Ba2YNbO6 in Fm-3m, +1.5% uniaxial strain along [111] by HSE06@PBE -> calculated lowest direct bandgap 4.768 eV; vs lab value: unstrained Ba2YNbO6 (Fm-3m): band gap = 3.8 eV (powder, diffuse reflectance)